{"compound": "CdSn3S4", "space_group": "R-3m", "method": "PET-OMAD-S (machine-learned potential)", "mean atomic volume [Å^3/atom]": 23}
{"compound": "ordered RbCu3Sn0.5Ge0.5", "space_group": "R3m", "method": "GGA-PBEsol", "mean atomic volume [Å^3/atom]": 21}
{"compound": "Nb8Mn", "space_group": "I4/mmm", "method": "MACE-MPA-0 (machine-learned potential)", "mean atomic volume [Å^3/atom]": 17}
{"compound": "LaRuPbSi", "space_group": "P21/m", "system": "ε_[010] = +2%, uniaxial", "method": "HSE", "mean atomic volume [Å^3/atom]": 22}
{"compound": "W5Mo4", "space_group": "I4/mmm", "system": "ε_[110] = +4.5%, uniaxial", "method": "GGA-PBEsol", "mean atomic volume [Å^3/atom]": 16}
{"compound": "Ba2LaCr3O8", "space_group": "P4/mmm", "method": "PBE+U", "mean atomic volume [Å^3/atom]": 14}
{"compound": "Ti5Mo4", "space_group": "P-3m1", "method": "GGA-PBEsol", "mean atomic volume [Å^3/atom]": 16}
{"compound": "C6H7ClO3", "space_group": "P1", "method": "r²SCAN+D3(BJ)", "mean atomic volume [Å^3/atom]": 9}
{"compound": "Hf3AuN", "space_group": "Pm-3m", "system": "-2% biaxial strain parallel to (110)", "method": "r²SCAN+D3(BJ)-ATM", "mean atomic volume [Å^3/atom]": 16}
{"compound": "In6GaAlN8", "space_group": "P3m1", "system": "+2.4% biaxial strain in the (0001) plane", "method": "r²SCAN", "mean atomic volume [Å^3/atom]": 15}
{"compound": "C5FeO5", "space_group": "C2/c", "system": "at 3 GPa", "method": "r²SCAN+D3(BJ)", "mean atomic volume [Å^3/atom]": 13, "lab value": "C5FeO5 (C2/c) at ambient pressure: volume = 16.01 Å³/atom (diffraction)"}
{"compound": "ScAgHfS4", "space_group": "Imma", "system": "-1% uniaxial strain along [010]", "method": "HSE", "mean atomic volume [Å^3/atom]": 22}
{"compound": "TiCu6Al5", "space_group": "Cmmm", "method": "SG4", "mean atomic volume [Å^3/atom]": 13}
{"compound": "C3Si", "space_group": "Pmma", "method": "GGA-PBEsol", "mean atomic volume [Å^3/atom]": 8}
{"compound": "MgZnGe", "space_group": "P63/mmc", "method": "r²SCAN", "mean atomic volume [Å^3/atom]": 19}
{"compound": "In2BiSe", "space_group": "Fd-3m", "method": "GGA-PBEsol", "mean atomic volume [Å^3/atom]": 27}
{"compound": "TaMoW2Co8", "space_group": "P3m1", "method": "GGA-PBEsol", "mean atomic volume [Å^3/atom]": 12}
{"compound": "ZnSnP14", "space_group": "Pnma", "system": "ε_[010] = -3%, uniaxial", "method": "PET-MAD-S 1.6 (machine-learned potential)", "mean atomic volume [Å^3/atom]": 21}
{"compound": "Co2CuAl3", "space_group": "P4/mmm", "method": "PET-OMat-S (machine-learned potential)", "mean atomic volume [Å^3/atom]": 12}
{"compound": "Pt2Ti3Al5", "space_group": "P4/mmm", "method": "r²SCAN", "mean atomic volume [Å^3/atom]": 15}
{"compound": "ScPdNiGa", "space_group": "P63mc", "method": "r²SCAN", "mean atomic volume [Å^3/atom]": 16}
{"compound": "Ag5Au2", "space_group": "C2/m", "system": "-2% biaxial strain in the (100) plane", "method": "GGA-PBEsol", "mean atomic volume [Å^3/atom]": 17}
{"compound": "Cd2GeSe4", "space_group": "C2", "method": "r²SCAN", "mean atomic volume [Å^3/atom]": 27}
{"compound": "Y4SnSbS2", "space_group": "P2/m", "method": "vdW-DF3-opt2", "mean atomic volume [Å^3/atom]": 25}